Simulation summary

- Th$_{2}$HfC$_{2}$Se$_{2}$ (I4$_{1}$/acd): r²SCAN V/N 20.9 Å³/atom
- Ni$_{8}$Pt$_{8}$B (I4/mmm): r²SCAN V/N 12.7 Å³/atom
- Nb9Ir26Zn9 (C2/m): r²SCAN V/N 14.7 Å³/atom
- Ca3SbN (Cmcm): r²SCAN V/N 23.8 Å³/atom; vs experimental value: Ca3SbN (Pm-3m): volume = 22.87 Å³/atom (diffraction)
- ScNi$_{4}$Ge (Cmmm): r²SCAN V/N 12.9 Å³/atom
- Zr$_{15}$WO$_{9}$N$_{16}$ (R3): r²SCAN V/N 12.7 Å³/atom
- Nb$_{2}$MnFe$_{2}$Si (Cmcm): r²SCAN V/N 13.4 Å³/atom
- AgMg$_{4}$GaS$_{6}$ (P3): r²SCAN V/N 22.4 Å³/atom
- KNdTe$_{2}$ (R-3m): HSE06 V/N 37.8 Å³/atom; vs experimental value: volume = 36.97 Å³/atom (diffraction)
- BaBiCl5 (C2/c): HSEsol V/N 35.5 Å³/atom
- Cs$_{4}$SnSe$_{4}$ (P-43n), without spin polarization: r²SCAN V/N 43.5 Å³/atom
- InAlO3 (P63/mmc): r2SCANh V/N 10.8 Å³/atom
- BiNb$_{3}$O$_{10}$ (P-1): r2SCANh V/N 12.2 Å³/atom
- Li$_{2}$WReN$_{4}$ (Pmma): r²SCAN V/N 9.4 Å³/atom
- LiAgBeSiS4 (I-4): r²SCAN V/N 18.5 Å³/atom
- zinc tin diarsenide (ZnSnAs$_{2}$) (P-4m2): r2SCAN+rVV10 V/N 24.9 Å³/atom; vs experimental value: ZnSnAs2 (I-42d): volume = 25.04 Å³/atom (diffraction)
- Mo16Ga7B16 (Pmm2), no spin: r²SCAN V/N 11.2 Å³/atom
- LiReO4 (C2/m): r²SCAN V/N 13.6 Å³/atom; vs experimental value: LiReO4 (P-1): volume = 14.47 Å³/atom (diffraction)
- Lu$_{3}$BiS$_{6}$ (P2$_{1}$/m): r2SCAN+rVV10 V/N 25.0 Å³/atom
- Lu7Zr8N16 (R-3m): r²SCAN V/N 12.7 Å³/atom
- Sr$_{16}$Co$_{7}$PtMo$_{8}$O$_{48}$ (P-1): r2SCAN+U V/N 12.5 Å³/atom
- W$_{7}$Ge$_{2}$ (I4/mmm): r²SCAN V/N 15.6 Å³/atom
- Ti$_{7}$Cd$_{2}$Al$_{2}$C$_{4}$ (P-3m1): r2SCAN+rVV10 V/N 14.0 Å³/atom
- Sc$_{5}$Hf$_{2}$Ta$_{3}$Os$_{10}$ (I4/mmm): r²SCAN V/N 16.3 Å³/atom